Formula	Space group	Case	expt.	Theory	Result
Sr₂Ru₄Si₂AsP	Amm2, #38	-2% [010] uniaxial strain	-	r2SCAN+D3(BJ)	near-Fermi-level density of states (DOS, window half-width ≈ 0.2 eV) 0.447 states/eV per atom; strain energy Es 5.890 meV per atom; uniaxial stress (+ tensile, − compressive) -5.300 GPa
CuAu-ordered CuAlSe2	P-4m2	-	CuAlSe2 (I-42d): volume 21.54 Å³/atom (diffraction)	DFT-LDA	average volume per atom 20.0 Å³/atom